| Crystal | Symmetry | Case | observed | Method | Remark | Result |
|---|---|---|---|---|---|---|
| FeSi-type cobalt monosilicide | - | +1% biaxial strain in the (001) plane, other dimensions held | - | DFT (PBE) | - | lowest ω_opt(Γ) (< 0 if imaginary) 175.2 cm-1 |
| gallium mononitride | - | - | Debye temperature = 600 K (wurtzite) | DFT (r2SCAN) | - | Debye temperature Θ_D from the average sound velocity 636.1 K |
| rhombohedral CuGaCr₂Se₆ | #146 | +1% uniaxial strain along [0001] | - | MACE-MPA-0 (machine-learned potential) | - | volume per atom 21.1 A^3/atom |
| monoclinic SnZnO₂ | #6 | - | - | r2SCAN+D3(BJ) | - | shortest Zn–X distance (X in the first shell) 1.981 Å; d_max from Zn to its first coordination shell 2.113 Å |
| rhombohedral Ta₅Al₂C₃ | #166 | - | - | DFT (PBEsol) | - | volume per atom 13.5 A^3/atom |
| rhombohedral In₇P₆As | #160 | -0.8% biaxial strain in the (0001) plane | - | PBE+D3(BJ) | - | calculated direct gap E_g,dir 0.344 eV |
| orthorhombic CoNi₂Si₆ | #71 | +2.25% biaxial strain in the (001) plane | - | DFT (PBEsol) | - | volume per atom 13.1 A^3/atom |
| YB6 | Pm-3m | - | - | MS2 | - | volume per atom 9.7 A^3/atom |
| tetragonal Rb₂CaH₂Cl₂ | #123 | - | - | r2SCAN+rVV10 | - | volume per atom 28.4 A^3/atom |
| tetragonal W₅Mo₂ | #139 | +2.4% biaxial strain in the (001) plane | - | DFT (PBE) | - | out-of-plane strain normal to (001) -1.649 % |
| V4ZnPbC2 | P-6m2 | - | - | DFT (PBEsol) | - | density of electronic states g(E) within roughly 0.2 eV on either side of the Fermi level 0.765 states/eV per atom |
| double perovskite LiLa₂RuO₆ | - | -1.5% biaxial strain in the (100) plane | - | PET-OMat-S (machine-learned potential) | not the ground state | energy difference ΔE with respect to the unstrained lattice 3.245 meV per atom; mean in-plane stress σ_∥ (positive = tensile) -2.783 GPa |
| monoclinic ordered Al₀.₁₂₅Sc₀.₇₅In₀.₁₂₅N | #12 | - | - | WC | - | hole effective mass (harmonic mean over directions) 0.359 mₑ |
| hexagonal Ge₃C | #187 | - | - | DFT (PBEsol) | - | volume per atom 17.4 A^3/atom |
| cubic ruthenium monoaluminide | #198 | on the lattice of RuSi | unstrained RuAl (Pm-3m): band gap = 0 eV (metallic, no gap) | DFT (r2SCAN) | - | calculated energy band gap 0.00 eV |
| InGa3Te4 | P3m1 | - | - | r2SCAN+D3(BJ) | - | calculated energy band gap 0.70 eV |